DFT results

Compound, Space group, Method, Remark, Result, experiment
(010) PbBa surface, Cmcm, GGA-PBE, -, surface formation energy 0.23 J m-2, -
Ag3Te2, P4/nmm, r²SCAN, -, total magnetic moment per atom 0.00 μ_B/atom, -
KVO3 (potassium metavanadate), Pbcm, DD-r2SCANH, -, calculated E_gap 6.30 eV, "band gap 3.1 eV (powder, 295 K, diffuse reflectance)"
NaMoSbO6, P63, r2SCAN+U, -, total magnetic moment per atom 0.00 μ_B/atom, -
Hf2CuAl5, P4/mmm, r²SCAN, -, cell volume per atom 16.2 Å^3/atom, -
AlCdFe3B3, Pmmn, r²SCAN, -, cell volume per atom 10.2 Å^3/atom, -
Na2BaMgV2O8, P-3m1, r²SCAN, -, ΔE_f -2.78 eV atom⁻¹, -
H3CO-Si(O)(O)-Si-Cl dimer structure (ε = −0.5%), -, "VASP (PBE, half hole)", -, Si(2p) core-electron binding energy shift at the right atom 1.00 eV, -
"Ge:Ga,Sn grown at 900 °C with [Ga] = 10^20 cm⁻³ and [Sn] = 10^20.7 cm⁻³", -, our DFT code (r2SCAN), an upper limit, decimal logarithm of the compensation charge density in cm⁻³ 12, -
Pt7CuO16, P-1, r²SCAN, -, maximum local magnetic moment 0.85 Bohr magnetons; μ_0M 0.13 T; magnitude of the spin polarization at the Fermi level 58 %; magnetic energy difference ΔE = E_other − E_FM (lowest-energy other order) 26 meV per magnetic atom, -
"Au(111), 165 °C, 100 Pa", -, RPBE, -, minimum site-exchange energy with the second layer 0.00 eV; O + H barrier height 0.84 eV; forward activation energy of the OH + H step 0.38 eV, -
FeBaO3, P-3m1, r2SCAN+U, -, ΔE_f -2.13 eV atom⁻¹, -
Cs2Li3InO4, Ibam, evGW0, -, calculated E_gap 5.62 eV, -
CaUSi, P4/nmm, r²SCAN, -, density ρ 6.92 g/cc; cohesive energy 4.38 eV atom⁻¹; DOS at E_F 1.06 per eV per atom, -
KSnCl3 (potassium trichlorostannate), Cmc2_1, r²SCAN, -, total magnetic moment per atom 0.00 μ_B/atom, -
Na2CoIrS4, R-3m, HSE, -, calculated direct band gap 1.69 eV, -
"SnO, doped with 10^17 cm⁻³ K, grown at 400 °C with anion share 1", -, our DFT code (r2SCAN), an upper limit, decimal logarithm of the compensation charge density in cm⁻³ 12, -
Lu2BaSe4, Pnma, HSE, -, calculated E_gap 2.08 eV, -
Ir2GdP, P6_222, r²SCAN, the magnetic order is undecided, maximum local magnetic moment 7.05 Bohr magnetons; μ_0M 1.14 T; magnitude of the spin polarization at the Fermi level 15 %; magnetic energy difference ΔE = E_other − E_FM (lowest-energy other order) 2 meV per magnetic atom, -
Cs2CuHS2, C2/m, r2SCAN+rVV10, -, density ρ 3.51 g/cc; cohesive energy 3.27 eV atom⁻¹, -
NiSbTe, P2_13, r²SCAN, -, ΔE_f -0.20 eV atom⁻¹, -
(001) AlOs surface, P4/nmm, GGA-PBE, -, work function Φ 2.78 eV, -
Bi2Mg2Sr, P-3m1, HSE, -, calculated direct band gap 1.06 eV, -
MgSiCl, P-3m1, r2SCAN+rVV10, -, ΔE_f -0.94 eV atom⁻¹, -